DFT results

When a neutral In vacancy in InGaPAs in R3m (28-atom cell) is calculated with SCAN (remark: doubtful: the moment doesn't fit the electron count, so bands are partly filled on this k-mesh), the net magnetic moment of the simulation cell (spin only) is 0.702 Bohr magnetons and the largest single-site spin moment (m_max) is 0.091 Bohr magnetons.
When a thin film exposing the (001) face of nickel monogermanide (NiGe) (approx. thickness 12 Å, Si instead of the outermost Ge) is calculated with DFT-PBEsol, the workfunction is 4.4 eV.
When L10 CoPt in #123 is calculated with DFT-PBEsol, the magnetization M is 1.1 μB/atom. Experiment gives it a net moment of 1.2 μB/atom.
We ran DFT-PBEsol on the (11-20) surface of MgGeN2 in P3m1 (9.6 Å film) and found that its surface formation energy is 1.2 J/m².
When a nanosheet of CuAlPBr in #160 (1-layer slab) is calculated with rev-vdW-DF2, the ΔHf is -0.1 eV atom⁻¹.
We ran WC on the (112̄0) surface plane of InAlPAs in #160 (d_slab = 4.1 Å) and found that its VBM depth below vacuum is 5.5 eV.
When a sheet of Bi2Sb2S3Te2Se in Cm (2 layers) is calculated with PBE+D3(BJ), the mean nearest-neighbour distance is 2.697 Å, the vertical distance between the top and bottom atoms is 16.15 Å and the mean interlayer distance is 9.198 Å.
When the (100) surface plane of NbMo in #65 (d_slab = 9.6 Å) is calculated with AM05 (remark: doubtful: it includes the strain energy of another functional's geometry), the surface formation energy is 3.5 J/m².
When the (100) surface plane of tantalum(V) oxide (Ta₂O₅) in #59 (d_slab = 7.7 Å) is calculated with HSE06@PBE, the electron affinity χ is 3.2 eV. As measured, Ta2O5 (phase not stated) has an electron affinity of 3.2 eV.
When the (100) surface plane of niobium monophosphide (NbP) in #109 (d_slab = 6.7 Å) is calculated with DFT-PBE, the surface formation energy is 2.6 J/m².
When the (001) surface plane of Ti₄VCN₄ in #71 (d_slab = 14.9 Å) is calculated with DFT-PBEsol, the workfunction is 3.4 eV.
We ran HSE06+D3(BJ) on antimony at the sulfur position (site 1 of 4) in ordered In₀.₂₅Ga₀.₇₅S in #156 (1 of 16 replaced) and found that its calculated HOMO-LUMO gap is 0.000 eV.